Task: estimate the GGA-PBEsol result for Cd3Zn5S6Te2 [#156] (under biaxial strain of +1.6% in the (0001) plane, other dimensions fixed).
Answer: strain energy 5.057 meV per atom and average of the two in-plane principal stresses (tension taken as positive) 2.097 GPa

Task: estimate the GGA-PBEsol result for Lu2TeS [#160].
Answer: minimum optical phonon frequency ω_min at the Γ point (imaginary modes negative) 104.9 cm-1

Q: What does GW (G0W0 from PBE) give for CaC2 [#139] (at 6 GPa)?
A: The calculated minimum direct band gap is 3.794 eV.

Task: estimate the GGA-PBEsol result for ScFeC2 [#38] (under biaxial strain of +1.6% in the (001) plane, other dimensions fixed).
Answer: mean nearest-neighbour distance 1.785 angstrom, shortest center-to-vertex distance in the Sc coordination polyhedron 2.447 angstrom and longest Sc–neighbour distance in the first coordination sphere 2.858 angstrom

Q: What does HSEsol give for Cs2KCrF6 [#225]?
A: The Poisson's ratio (Voigt–Reuss–Hill average) is 0.287, the speed of sound (longitudinal, polycrystalline) is 3.911 km s⁻¹, the transverse acoustic velocity vT in polycrystalline form is 2.138 km s⁻¹ and the elastic-constant Debye temperature TD is 272.3 K.

Q: What does r²SCAN give for TiO [#189] (+0.75% biaxial strain parallel to (0001))?
A: The lattice parameter a is 5.015 angstrom, the c lattice constant is 2.854 angstrom, the ρ is 5.117 g/cm^3, the mean nearest-neighbour distance is 2.016 angstrom, the shortest center-to-vertex distance in the Ti coordination polyhedron is 1.973 angstrom and the longest Ti–neighbour distance in the first coordination sphere is 2.102 angstrom.
Experiment gives unstrained TiO (Fm-3m) a density of 4.92 g/cm³ (crystal contains vacancies, below X-ray density, mass and volume). Experiment gives unstrained TiO (P-62m) a = 4.994, c = 2.877 Å (single crystal, X-ray diffraction).

Q: What does HSEsol give for B1 ZnO (uniaxial strain ε = -0.5% along [111])?
A: The calculated bandgap energy is 2.6 eV.
Experimentally, ZnO (phase not stated) has a band gap of 3.4 eV (intrinsic, undoped).

Task: estimate the SevenNet-0+D3(BJ) (machine-learned potential) result for Sr2NiSO6 [I4/m] (remark: doubtful; without LO-TO splitting).
Answer: highest phonon wavenumber at q = 0 (without LO–TO splitting) 754 cm-1